[DFT-r2SCAN] ordered InSe0.75S0.25, nanosheet: unit-cell edge length a = 3.997 Å, b-axis length = 6.919 Å, average nearest-neighbor distance = 2.606 Å, height difference Δz between the highest and lowest atoms = 5.373 Å, minimum first-shell coordination distance d_min of S = 2.541 Å, maximum distance from S to its first-shell neighbors = 2.550 Å
[DFT-PBEsol] CoNi2Si6 in P-3m1: unit-cell edge length a = 3.764 Å, unit-cell parameter c = 9.330 Å, density = 5.002 g/cc, average nearest-neighbor distance = 2.292 Å, minimum first-shell coordination distance d_min of Co = 2.267 Å, maximum distance from Co to its first-shell neighbors = 2.298 Å
[PBE+D3(BJ)] Ga2B4N5As in P3m1, at 1 GPa: unit-cell edge length a = 2.578 Å, unit-cell parameter c = 21.95 Å, density = 4.306 g/cc, average nearest-neighbor distance = 1.719 Å, minimum first-shell coordination distance d_min of B = 1.489 Å, maximum distance from B to its first-shell neighbors = 1.571 Å
[DFT-r2SCAN] SnSi2O6 in C2, at 3 GPa: unit-cell edge length a = 8.950 Å, b-axis length = 4.690 Å, unit-cell parameter c = 5.572 Å, density = 3.846 g/cc, average nearest-neighbor distance = 1.649 Å, minimum first-shell coordination distance d_min of Si = 1.607 Å
[DFT-PBE] MnP-type nickel monosilicide in Pnma, -1.2% biaxial strain in the (100) plane: unit-cell edge length a = 5.212 Å, b-axis length = 3.349 Å, unit-cell parameter c = 5.536 Å, density = 5.966 g/cc, average nearest-neighbor distance = 2.285 Å, minimum first-shell coordination distance d_min of Si = 2.285 Å [experiment: NiSi (Pnma): a = 5.15, b = 3.35, c = 5.6 Å (powder, X-ray diffraction, on the paper's own axes); unstrained NiSi (B31 (MnP type), Pnma): density = 5.86 g/cm³]
[DFT-PBEsol] ordered In0.5Al0.5As in P3m1, +1.2% uniaxial strain along [0001]: unit-cell edge length a = 4.138 Å, unit-cell parameter c = 27.66 Å, density = 4.723 g/cc, average nearest-neighbor distance = 2.520 Å, minimum first-shell coordination distance d_min of Al = 2.473 Å, maximum distance from Al to its first-shell neighbors = 2.515 Å
[DFT-PBEsol] FeNiB2 in Pmn2_1, +2% biaxial strain in the (001) plane: unit-cell edge length a = 3.132 Å, b-axis length = 5.198 Å, unit-cell parameter c = 3.871 Å, density = 7.176 g/cc, average nearest-neighbor distance = 1.962 Å, minimum first-shell coordination distance d_min of Ni = 2.084 Å
[DFT-r2SCAN] germanium oxide (GeO2) in Pccn: unit-cell edge length a = 4.972 Å, b-axis length = 8.775 Å, unit-cell parameter c = 8.832 Å, density = 3.607 g/cc, average nearest-neighbor distance = 1.727 Å, minimum first-shell coordination distance d_min of Ge = 1.715 Å [experiment: GeO2 (tetragonal, P42/mnm): density = 6.24 g/cm³]
[DFT-PBE] ordered In0.5Ga0.5N in Pmn2_1, +1% uniaxial strain along [010]: unit-cell edge length a = 3.375 Å, b-axis length = 6.005 Å, unit-cell parameter c = 5.467 Å, density = 6.371 g/cc, average nearest-neighbor distance = 2.018 Å, minimum first-shell coordination distance d_min of Ga = 1.957 Å
[DFT-PBEsol] Ta3PtSi4 in Pm: unit-cell edge length a = 5.039 Å, b-axis length = 3.877 Å, unit-cell parameter c = 6.247 Å, density = 11.71 g/cc, average nearest-neighbor distance = 2.470 Å, interaxial angle β in the conventional cell = 98.85 degrees
[DFT-r2SCAN] KAgGeS3 in P2_1 (remark: doubtful): unit-cell edge length a = 7.060 Å
[DFT-PBEsol] LiCuS2 in Pnnm, -3% biaxial strain in the (010) plane: unit-cell edge length a = 5.668 Å, b-axis length = 6.719 Å, unit-cell parameter c = 3.258 Å, density = 3.603 g/cc, average nearest-neighbor distance = 2.302 Å, minimum first-shell coordination distance d_min of S = 2.208 Å
[DFT-r2SCAN] TaIrO4 in P2_1/c: unit-cell edge length a = 4.993 Å, b-axis length = 4.960 Å, unit-cell parameter c = 4.971 Å, density = 11.79 g/cc, average nearest-neighbor distance = 2.011 Å, interaxial angle β in the conventional cell = 90.33 degrees
[DFT-PBEsol] Ga3AlAs4 in P-4m2: unit-cell edge length a = 4.026 Å, unit-cell parameter c = 11.36 Å, density = 4.833 g/cc, average nearest-neighbor distance = 2.462 Å, minimum first-shell coordination distance d_min of Ga = 2.463 Å, maximum distance from Ga to its first-shell neighbors = 2.467 Å
[DFT-PBEsol] CrB-type nickel monoboride: unit-cell edge length a = 2.890 Å, b-axis length = 7.310 Å, unit-cell parameter c = 2.971 Å, density = 7.356 g/cc, average nearest-neighbor distance = 1.936 Å [experiment: a = 2.93 Å (oC8, on the paper's own axes), density = 7.13 g/cm³ (CrB type)]
[DFT-PBE] Sn2Si4C5Ge in Pm, -0.5% uniaxial strain along [100]: unit-cell edge length a = 5.877 Å, b-axis length = 3.331 Å, unit-cell parameter c = 8.474 Å, density = 4.831 g/cc, average nearest-neighbor distance = 1.973 Å, minimum first-shell coordination distance d_min of C = 1.875 Å
[DFT-PBE] YNb in Cm: unit-cell edge length a = 9.317 Å, b-axis length = 6.008 Å, unit-cell parameter c = 6.043 Å, density = 6.137 g/cc, average nearest-neighbor distance = 2.903 Å, interaxial angle β in the conventional cell = 119.2 degrees
[DFT-PBEsol] HfZr2SnO8 in Amm2: unit-cell edge length a = 3.557 Å, b-axis length = 7.193 Å, unit-cell parameter c = 10.47 Å, density = 7.533 g/cc, average nearest-neighbor distance = 2.049 Å
[DFT-PBEsol] Co2Pt3Ni in C2/m, -1% biaxial strain in the (001) plane: unit-cell edge length a = 13.57 Å, b-axis length = 2.641 Å, unit-cell parameter c = 4.528 Å, density = 16.33 g/cc, average nearest-neighbor distance = 2.572 Å, minimum first-shell coordination distance d_min of Co = 2.554 Å
[DFT-r2SCAN] SrSnGe2 in P4/mmm, at 0.5 GPa: unit-cell edge length a = 4.729 Å, unit-cell parameter c = 4.293 Å, density = 6.082 g/cc, average nearest-neighbor distance = 3.193 Å, Ge-site bond length averaged over the 12 nearest neighbours = 3.243 Å
[DFT-PBE] In4Sn in C2/m, +0.75% biaxial strain in the (001) plane: unit-cell edge length a = 5.663 Å, b-axis length = 3.568 Å, unit-cell parameter c = 13.61 Å, density = 6.980 g/cc, average nearest-neighbor distance = 3.297 Å, minimum first-shell coordination distance d_min of In = 3.292 Å
[DFT-PBEsol] ω-titanium: unit-cell edge length a = 4.507 Å, unit-cell parameter c = 2.796 Å, density = 4.850 g/cc, average nearest-neighbor distance = 2.666 Å, minimum distance from Ti to any other atom = 2.602 Å [experiment: a = 4.625, c = 2.813 Å (ω, hP2, metastable, decompressed); Ti (P63/mmc): density = 4.5 g/cm³ (wire)]
[DFT-r2SCAN] AlPO4 in I-4, -2% biaxial strain in the (001) plane: unit-cell edge length a = 4.897 Å, unit-cell parameter c = 7.453 Å, density = 2.266 g/cc, average nearest-neighbor distance = 1.563 Å, minimum first-shell coordination distance d_min of O = 1.528 Å, maximum distance from O to its first-shell neighbors = 1.528 Å [experiment: unstrained AlPO4 (I-4): a = 4.85, c = 6.6 Å (diffraction); unstrained AlPO4 (phase not stated): density = 2618 kg/m³ (single crystal)]
[PBE+U] Gd5Al2Sb6 in Pbam: unit-cell edge length a = 11.59 Å, b-axis length = 14.87 Å, unit-cell parameter c = 4.275 Å
[DFT-PBEsol] LiTiPt2 in Fm-3m: unit-cell edge length a = 6.079 Å, density = 13.15 g/cc, average nearest-neighbor distance = 2.632 Å
[DFT (LDA)] VTaNbC3 in P3m1: unit-cell edge length a = 3.071 Å, unit-cell parameter c = 7.438 Å, density = 9.864 g/cc, average nearest-neighbor distance = 2.145 Å
[DFT-PBEsol] vanadyl molybdate (VMoO5), nanosheet: unit-cell edge length a = 6.576 Å, average nearest-neighbor distance = 1.713 Å, height difference Δz between the highest and lowest atoms = 6.272 Å, minimum first-shell coordination distance d_min of Mo = 1.774 Å, maximum distance from Mo to its first-shell neighbors = 1.774 Å
[DFT-r2SCAN] CdSnSi2O6 in C2/c, +1.2% biaxial strain in the (001) plane: unit-cell edge length a = 10.79 Å, b-axis length = 9.299 Å, unit-cell parameter c = 5.416 Å, density = 4.862 g/cc, average nearest-neighbor distance = 1.752 Å, minimum first-shell coordination distance d_min of Cd = 2.258 Å
[DFT-PBEsol] InGa4P4Sb in R3m, -1% uniaxial strain along [0001]: unit-cell edge length a = 4.011 Å, unit-cell parameter c = 48.69 Å, density = 4.696 g/cc, average nearest-neighbor distance = 2.391 Å, minimum first-shell coordination distance d_min of In = 2.493 Å, maximum distance from In to its first-shell neighbors = 2.528 Å
[DFT-PBEsol] Ge4S2SeTe in Cm, -1.5% uniaxial strain along [001]: unit-cell edge length a = 13.57 Å, b-axis length = 3.924 Å, unit-cell parameter c = 6.610 Å, density = 5.344 g/cc, average nearest-neighbor distance = 2.564 Å, minimum first-shell coordination distance d_min of Ge = 2.447 Å
[DFT-r2SCAN] BaSrZrTiO6 in Pmm2, +1.5% biaxial strain in the (001) plane: unit-cell edge length a = 4.140 Å, b-axis length = 16.35 Å, unit-cell parameter c = 4.103 Å, density = 5.503 g/cc, average nearest-neighbor distance = 2.125 Å, maximum distance from O to its first-shell neighbors = 2.181 Å
[DFT-PBEsol] RuNiSi2 in P21: unit-cell edge length a = 4.560 Å, b-axis length = 4.602 Å, unit-cell parameter c = 4.560 Å, density = 7.494 g/cc, average nearest-neighbor distance = 2.368 Å, interaxial angle β in the conventional cell = 90.03 degrees